crystal & space group & system & functional & remark & result & experimental value \\
\hline
ZrTiGe₄O₁₂ & C2 & Va_Ge (q = 0) defect (site 1 of 2), simulation box of 36 atoms & hybrid DFT (HSE06) & - & calculated widest gap near the Fermi level 1.601 eV; calculated gap between filled and empty levels 1.601 eV; net spin moment of the cell 2 μB; largest spin moment on one atom 0.525 μB & - \\
CsK₂Cu₃Sb₂ & R3̄m & - & DFT-PBEsol & - & calculated widest gap near the Fermi level 0.952 eV; calculated gap between filled and empty levels 0.952 eV & - \\
Sr₃Al₂Hf₃O₁₂ & R3 & - & HISS & - & calculated widest gap near the Fermi level 6.659 eV; calculated gap between filled and empty levels 6.659 eV & - \\
orthorhombic inverse perovskite Sr₃SiO & - & As_Si defect, site fraction 1/8 & CAM-B3LYP & - & calculated widest gap near the Fermi level 1.284 eV; largest spin moment on one atom 0.024 μB & undoped Sr3SiO (Pnma): band gap = 0.84 eV (powder, diffuse reflectance) \\
Ag₂Zn₂TeO₆ & C2/m & Ga_Zn defect, site fraction 1/8 & rVV10 & - & calculated widest gap near the Fermi level 0.498 eV; calculated gap between filled and empty levels 0.000 eV & - \\
ZrTiGe₂O₈ & Cm & - & hybrid DFT (HSE06) & - & calculated widest gap near the Fermi level 4.695 eV; calculated gap between filled and empty levels 4.695 eV & - \\
Cu₄Zn₂Si₂TeSe₇ & P1 & far configuration & hybrid DFT (HSE06) & - & calculated widest gap near the Fermi level 1.677 eV; calculated gap between filled and empty levels 1.677 eV; interaction energy of the pair (negative for attraction) -0.036 eV & - \\
MgBeSe₂ & Cm & - & DFT-PBEsol & - & calculated widest gap near the Fermi level 2.670 eV; calculated gap between filled and empty levels 2.670 eV & - \\
K₂NaTiOF₅ & I4mm & Na_K (q = 0) defect, simulation box of 30 atoms & DFT (LDA) & - & calculated widest gap near the Fermi level 3.928 eV; calculated gap between filled and empty levels 3.928 eV & - \\
InGaSSe & P2/m & Pb_In defect, site fraction 1/8 & hybrid DFT (HSE06) & - & calculated widest gap near the Fermi level 0.601 eV; calculated gap between filled and empty levels 0.000 eV & - \\
Cd₆S₅Se & P1 & - & DFT-PBEsol & - & calculated widest gap near the Fermi level 0.898 eV; calculated gap between filled and empty levels 0.898 eV & - \\
BiNbO4 & P-1 & Pt substituting for Bi (7-fold site), 25% Pt & DD-RSH-CAM & doubtful & calculated widest gap near the Fermi level 2.569 eV & undoped BiNbO4 (P-1): band gap = 3.36 eV (powder, diffuse reflectance) \\